Within r2SCAN+rVV10, Ca3CN2Te2 in C2/m is found to have a D_calc of 3.76 g cm⁻³, an energy relative to the most stable decomposition products of 52 meV per atom and a cohesive energy (E_coh) of 5.05 eV/atom.
RbCrS2O8 in P-3 was studied in r2SCAN+U (remark: the magnetic order is undecided), where its max. atomic moment equals 2.45 Bohr magnetons, its spontaneous magnetization equals 0.21 T and its ferromagnetic stabilization energy relative to the lowest competing magnetic order equals 0.0 meV per magnetic atom. Measurements on RbCrS2O8 (P-3) find a saturation moment per atom of 0.25 μB (powder, 1.8 K, magnetisation against field).